DFT results

| Compound | Symmetry | Case | Method | Remark | Result | lab value |
|---|---|---|---|---|---|---|
| zinc bismuth fluoride ZnBi$_{2}$F$_{12}$ | - | neutral F vacancy defect (site 3 of 6) in a sheet, 30-atom cell | HSE | doubtful: a missing or small moment may come from starting with too little spin, or none | workfunction 8.41 eV | - |
| VRh | Cmmm | (100) surface, 17.3 Å film | GGA-PBEsol | - | workfunction 4.63 eV | - |
| hafnium zirconium niobium nitride HfZr$_{2}$NbN$_{4}$ | R3m | - | GGA-PBEsol | - | formation energy from the elements -1.73 eV per atom | - |
| CsRbAuP | P21/m | K substituting for Rb, 1 in 8 | r²SCAN | - | a 6.356 Å; lattice parameter b 6.561 Å; unit cell dimension c 6.741 Å; average of the 15 shortest interatomic distances from the doping site 3.884 Å; ΔV$_{atom}$/V$_{atom}$ -0.646 % | - |
| fluorite-type PtSn2 | Fm-3m | Nb substituting for Sn, 1 in 16 | r²SCAN | doubtful | energy of substitution 0.07 eV | - |
| Y8SiSe3S4 | R-3m | neutral Y interstitial, 32-atom cell, from the pure elements | vdW-DF3-opt1 | doubtful: it includes the strain energy of another functional's geometry | ΔE$_{f}$ 4.93 eV | - |
| calcium aluminum telluride CaAl$_{2}$Te$_{4}$ | I422 | (100) surface, 12.0 Å film | r²SCAN | - | surface energy σ 0.15 J/m² | - |
| BPSe$_{4}$ | P222 | Se-site As (site 1 of 2), 1 in 32 | r2SCAN+D3(BJ) | - | maximum site-projected spin moment 0.157 μB | - |
| K2LaO6At | Fm-3m | (110) surface, 9.2 Å film | HSE | - | VBM depth below vacuum 6.55 eV | - |
| lithium barium bismuth iodide LiBaBiI$_{6}$ | P312 | - | r²SCAN | - | bulk modulus K 17 GPa | - |
| güggenite (Cu$_{2}$MgO$_{3}$) | - | - | PET-OMat-S (machine-learned potential) | - | mean atomic volume 10.4 Å³/atom | volume 9.94 Å³/atom (diffraction) |
| silver technetium iodide Ag$_{2}$TcI$_{6}$ | R-3 | - | HSE | - | N(E) within ~0.4 eV of E$_{F}$ 0.664 states/eV per atom | - |